DFT results

## Hg2SSe in P3m1
WC results
remark: doubtful
elastic constant C44: 10.02 GPa
Poisson's ratio (Hill average): 0.405
longitudinal speed of sound in a polycrystal: 3.030 km/s
transverse speed of sound in a polycrystal: 1.209 km/s
elastic Debye temperature: 134.5 K

## gallium(II) selenide, two-dimensional (2D) nanosheet, uniaxial Δa/a_0 = +0.5%, with a the shortest lattice vector
PET-OMAD-S (machine-learned potential) results
remark: without LO-TO splitting
top optical phonon: 298 cm-1

## cadmium(II) oxide in P42/mnm, #136
PET-OMat-S (machine-learned potential) results
remark: without LO-TO splitting
top optical phonon: 468 cm-1
experiment: CdO (rocksalt, Fm-3m): highest zone-centre phonon = 262 cm⁻¹ (infrared measurements)

## Mg2CuGe (magnesium copper germanide) in F-43m, #216
DFT (PBE) results
volume: 17.6 Å³/atom

## ordered In0.25Ga0.75Sb0.75As0.25 in Cm, #8
PET-OMat-S (machine-learned potential) results
bulk modulus: 44 GPa

## AlYO3 (aluminum yttrium oxide) in P3m1, #156
revPBE results
remark: doubtful: it relaxed to a cell whose proportions differ from the given one's by over 8%
volume: 13.4 Å³/atom
experiment: AlYO3 (P63/mmc): volume = 12.34 Å³/atom (diffraction)

## ScBi2FeO6 (scandium bismuth iron oxide) in R3, #146, at 20 GPa
WC results
density of states within about 0.2 eV of the Fermi level: 0.414 states/eV per atom
spin polarisation near the Fermi level: -99.98 %
largest spin moment on one atom: 0.807 μB

## ordered Mo0.5W0.5Ru2Co in P-6m2, #187, +2% biaxial (0001) strain at constant perpendicular cell length
revPBE results
density of states within about 0.2 eV of the Fermi level: 1.178 states/eV per atom
spin polarisation near the Fermi level: -3.80 %
largest spin moment on one atom: 1.517 μB

## In2GaSb3 (indium gallium antimonide) in Imm2, #44, under uniaxial strain of +2.4% in the [100] direction
DFT (PBEsol) results
uniaxial stress, positive in tension: 1.335 GPa

## caesium in Im-3m, #229
DFT (PBEsol) results
volume: 108.3 Å³/atom
experiment: volume = 111.66 Å³/atom (78 K, diffraction)

## TaMoN (tantalum molybdenum nitride) in R3m, #160
PET-OMAD-S (machine-learned potential) results
volume: 12.4 Å³/atom
experiment: TaMoN (P4/nmm): volume = 12.34 Å³/atom (diffraction)

## ordered MnSe0.5Te0.5 in P3m1, #156
DFT (PBEsol) results
remark: not the ground state
energy of formation: 0.01 eV/atom

## CdHgBeTe3 in P3m1
RPBE results
computed smallest direct gap: 0.666 eV

## tetragonal Nb5Ge3, (110) biaxial strain, ε = -3%
DFT (PBE) results
density of states within about 0.4 eV of the Fermi level: 0.445 states/eV per atom
energy relative to the unstrained cell: 35.79 meV/atom
mean in-plane stress, positive in tension: -11.57 GPa

## AlB4N5 in R3m, #160
GFN1-xTB (tight binding) results
computed smallest direct gap: 1.081 eV

## CdZnS2 in P-4m2, +1% uniaxial strain along [110]
DFT (PBE) results
mean electron mass: 0.16 m_e

## ordered Cd0.75Zn0.25S in P-43m, #215, at 6 GPa
PBEsol0 results
computed smallest direct gap: 3.052 eV

## K4HgP2 (potassium mercury phosphide) in R-3m, #166
PBE0@PBE results
computed smallest direct gap: 2.413 eV

## Y2FeAlO6 (yttrium iron aluminum oxide) in Fm-3m, #225, at 20 GPa
DFT (PBE) results
density of states within about 0.2 eV of the Fermi level: 0.348 states/eV per atom
spin polarisation near the Fermi level: -99.98 %
largest spin moment on one atom: 0.792 μB

## Ag5Ge2 (silver germanide) in R-3m, #166
DFT (PBEsol) results
density: 9.115 g/cm³
mean distance to the nearest neighbour: 2.658 Å
lattice constant a: 4.462 Å
lattice constant c: 21.70 Å
mean distance from the Ag site to its first shell of neighbours: 2.937 Å

## disodium peroxide in Immm, #71, (010) biaxial strain, ε = -2.4%
HSE06@PBE results
computed smallest direct gap: 4.051 eV

## ordered Hf0.25Zr0.75O2 in P-4m2, #115, under uniaxial strain of +2.4% in the [110] direction
r2SCAN meta-GGA results
computed smallest direct gap: 4.556 eV

## Ga5N2P3 in Imm2, #44
MACE-MPA-0 (machine-learned potential) results
shear modulus (Hill average): 42.44 GPa
Young's modulus (Hill average): 108.1 GPa

## Cs2HgTe (cesium mercury telluride) in Fm-3m, #225
PET-OMAD-S+D3(BJ) (machine-learned potential) results
volume: 38.9 Å³/atom